First-principles data

compound, space group, system, measured, functional, remark, result
NbBrCl4, P-1, (10-2) surface, -, r2SCAN+rVV10, -, surface formation energy 0.14 J/m^2
BeBaSiO4, No. 8, -, -, r2SCAN, -, crystallographic density Dx 4.14 g/cm^3; E_hull (compound itself excluded from the hull) 9 meV per atom; cohesive energy of the solid 6.28 eV/atom
Mn2WB4, No. 71, (112) surface, -, r2SCAN, "on (112), next to B, Mn and W", "EFS(H2 dissociation, adjacent fragments, r²SCAN) -0.67 eV"
Cd5Mg, No. 189, -, -, r2SCAN, -, incompressibility 50 GPa
Bi2CaS4, No. 166, -, -, "a calculation of effective masses (r2SCAN on HSE06+D3's structure, without spin-orbit coupling)", -, effective electron mass mn* in the direction of lowest mass 0.23 m₀; electron DOS mass 0.83 m₀; interband spacing to the next-higher band at the electron band edge 0.33 eV; smallest vertical gap to the next band up among states near the conduction band edge 0.22 eV; magnitude of the exchange splitting of the conduction band edge 0.00 eV; average effective mass of holes 0.64 m₀
SnCuNd2O6, No. 11, -, -, r2SCAN, -, formation energy from the elements -2.57 eV/atom
disilver sulfide, No. 63, -, "Ag2S (P21/c): band gap 0.92 eV, band gap 1.0 eV (diffuse reflectance spectroscopy); Ag2S (acanthite, P21/c): density 7.2 g/cm³ (printed as specific gravity)", HSE06, -, calculated direct band gap 1.87 eV; calculated E_gap with SO coupling 1.86 eV; crystallographic density Dx 6.11 g/cm^3
Pd2S3, No. 59, -, -, optB86b-vdW, -, calculated energy gap 0.06 eV